{"compound": "MgZnSSe", "space_group": "P6_3mc, #186", "system": "pressure: 2 GPa", "method": "PBEsol", "V/N [Å³/atom]": 22}
{"compound": "Li2O (lithia)", "space_group": "P4_2/mnm, #136", "system": "biaxially strained by +1% in the (001) plane", "method": "PET-OMAD-S (machine-learned potential)", "V/N [Å³/atom]": 9, "measured": "unstrained Li2O (Fm-3m): volume 8.18 Å³/atom (diffraction)"}
{"compound": "BaMgAg2Ga", "space_group": "Imm2, #44", "method": "HSE06", "remark": "doubtful: it relaxed to a cell whose proportions differ from the given one's by over 8%", "V/N [Å³/atom]": 26}
{"compound": "Zr4V3CrGe4", "space_group": "C2/m, #12", "system": "pressure: 15 GPa", "method": "HSE06", "V/N [Å³/atom]": 15}
{"compound": "Pd2Ni4ZnCd5", "space_group": "I4/mmm, #139", "system": "pressure: 1.5 GPa", "method": "HSE06", "V/N [Å³/atom]": 15}
{"compound": "VPtGe", "space_group": "P21/m", "system": "+4.5% biaxial strain in the (100) plane", "method": "PET-OMat-S (machine-learned potential)", "V/N [Å³/atom]": 15}
{"compound": "w-BN", "space_group": "P63mc", "system": "+2.4% uniaxial strain along [1-100]", "method": "PBEsol", "V/N [Å³/atom]": 6, "measured": "unstrained BN (F-43m): volume 5.91 Å³/atom (diffraction)"}
{"compound": "TiCo2Pt", "space_group": "P4/mmm, #123", "system": "biaxially strained by -1.5% in the (001) plane", "method": "r2SCAN+rVV10", "remark": "doubtful", "V/N [Å³/atom]": 13}
{"compound": "AuIn2SnBi", "space_group": "P3m1, #156", "method": "PBEsol", "V/N [Å³/atom]": 27}
{"compound": "SnS2 (tin(IV) sulfide)", "space_group": "Fd-3m, #227", "method": "r2SCAN+D3(BJ)", "V/N [Å³/atom]": 23}
{"compound": "K2OsO2Br2Cl2", "space_group": "Fmmm", "method": "LDA", "V/N [Å³/atom]": 22}
{"compound": "C2HgN2S2", "space_group": "C2/m, #12", "method": "optPBE-vdW", "V/N [Å³/atom]": 21, "measured": "volume 20.12 Å³/atom (diffraction)"}
{"compound": "Ga5AlSb5As", "space_group": "P3m1, #156", "method": "MS0", "V/N [Å³/atom]": 28}
{"compound": "NiAs-type magnesium selenide", "system": "biaxially strained by +3% in the (0001) plane", "method": "vdW-DF-C09", "V/N [Å³/atom]": 22}
{"compound": "Ga2NSb", "space_group": "Pmc2_1, #26", "system": "uniaxial strain ∥ [100]: -2.4%", "method": "r2SCAN", "V/N [Å³/atom]": 19}
{"compound": "Cs2Rb2AuIBr2", "space_group": "Cmmm, #65", "method": "WC", "V/N [Å³/atom]": 44}